Simulation summary

Task: estimate the r²SCAN+U result for trigonal Ta2VO6 [P-31m] (remark: Some of its fitted couplings may be false, so none of these values can be relied on).
Answer: ⟨μ_spin(V)⟩ including induced moments 3 μB

Task: estimate the r²SCAN result for orthorhombic SrNiRhAl5 [Imm2].
Answer: ρλ product along the least favorable axis 20.9 ×10⁻¹⁶ Ω m²

Q: What does r²SCAN give for Mg2Cu3Zn [R-3m]?
A: The plasma energy is 7.71 eV, the root-mean-square Fermi velocity is 9.61 ×10⁵ m/s, the ρ0λ product is 8.58 ×10⁻¹⁶ Ω m², the minimum unscreened plasma frequency is 7.42 eV, the maximum plasma energy ħω_p is 8.27 eV and the resistivity–mean free path product along the best axis is 7.58 ×10⁻¹⁶ Ω m².

Task: estimate the r²SCAN+U result for orthorhombic potassium manganese fluoride [Pnma].
Answer: hydrostatic pressure coefficient of the energy gap 5.3 meV/GPa, calculated band gap volume deformation potential -0.35 eV, calculated volume deformation potential of the minimum direct band gap -0.65 eV, logarithmic volume derivative of the magnetic moment 0.06 and bulk modulus B 66.6 GPa
As measured, KMnF3 (Pm-3m) has a bulk modulus of 64.9 GPa (adiabatic).

Q: What does r²SCAN+rVV10 give for orthorhombic La5Ge2Se2 [Cmce]?
A: The La 5d PDOS at EF (states/eV/La atom) is 0.87, the La 4f PDOS at EF (states/eV/La atom) is 0.081, the Ge 4s PDOS at EF (states/eV/Ge atom) is 0.010, the Ge 4p PDOS at EF (states/eV/Ge atom) is 0.12 and the Se 4p PDOS at EF (states/eV/Se atom) is 0.050.

Q: What does r²SCAN give for orthorhombic Ba3GaGe3 [Imm2]?
A: The CIELAB lightness L* is 70, the a* (CIELAB colour) is -2, the CIELAB b* is -5 and the colour coordinate C* (CIELAB) is 5.

Task: estimate the r²SCAN result for AgScF4 [P21/c].
Answer: Bader partial charge averaged over Ag sites 0.81 e, Bader partial charge averaged over Sc sites 2.26 e and Bader partial charge averaged over F sites -0.77 e

Task: estimate the r²SCAN result for rhombohedral Ba2Rh3Sn [R-3m].
Answer: per-atom electron population of the occupied Sn(5p) states 3.1 and Sn 5p-band center vs. EF (occupied states) -2.83 eV

Q: What does r²SCAN give for tetragonal BaIn6Sn2 [P4/mmm]?
A: The Ba 5d PDOS at EF (states/eV/Ba atom) is 0.46, the In 5s PDOS at EF (states/eV/In atom) is 0.15, the In 5p PDOS at EF (states/eV/In atom) is 0.28, the Sn 5s PDOS at EF (states/eV/Sn atom) is 0.062 and the Sn 5p PDOS at EF (states/eV/Sn atom) is 0.40.

Q: What does r²SCAN give for tetragonal CaPt2In7 [I4/mmm]?
A: The Fermi-level DOS including spin-orbit effects is 0.30 per eV per atom.

Q: What does HSE06 give for monoclinic HfGe2O6 [C2/c]?
A: The calculated band-gap energy is 6.0 eV.

Q: What does r²SCAN give for monoclinic Ca5MgS6 [C2/m]?
A: The stiffness matrix element C44 is 47.6 GPa, the stiffness matrix element C55 is 48.4 GPa, the stiffness matrix element C66 is 42.6 GPa, the stiffness matrix element C15 is -7.6 GPa, the stiffness matrix element C25 is 6.8 GPa and the stiffness matrix element C35 is -0.3 GPa.